How well do first-principles methods describe AlPS4 (P222)?

Volume
- experiment: 23.99 Å³/atom (diffraction)
- calculated, HSE06+D3: 24.04 Å³/atom
- calculated, rev-vdW-DF2: 24.84 Å³/atom
- calculated, LDA: 23.05 Å³/atom
- calculated, optB86b-vdW: 24.92 Å³/atom
- calculated, PBE+D3(BJ): 24.39 Å³/atom
- calculated, r2SCAN+D4: 25.55 Å³/atom
- calculated, PET-MAD-S 1.6+D3(BJ) (machine-learned potential): 25.42 Å³/atom
- calculated, r2SCAN+D3(BJ): 25.04 Å³/atom
- calculated, r2SCAN: 27.39 Å³/atom
- calculated, r2SCAN+rVV10: 25.22 Å³/atom